{"compound": "Sc8Si5C", "space_group": "I-4, No. 82", "method": "HSE", "density of states within about 0.4 eV of the Fermi energy [states/eV per atom]": 0.297}
{"compound": "AlB2-type MgB2", "method": "r²SCAN", "density of states within about 0.4 eV of the Fermi energy [states/eV per atom]": 0.213, "directionally averaged bare plasma frequency [eV]": 7.094, "in-plane Drude plasma frequency [eV]": 7.259, "c-axis Drude plasma frequency [eV]": 6.752, "mean ρ_0 × λ over crystal directions [10⁻¹⁶ Ω m²]": 9.313, "ρλ perpendicular to the c-axis [10⁻¹⁶ Ω m²]": 8.645, "experiment": "plasma energy = 6.3 eV (in the basal plane, 295 K, ellipsometry and reflectivity), plasma energy = 6.3 eV (roughly, along c, from the spectral weight below 1.7 eV, at room temperature, by ellipsometry and reflectivity, on a single crystal)"}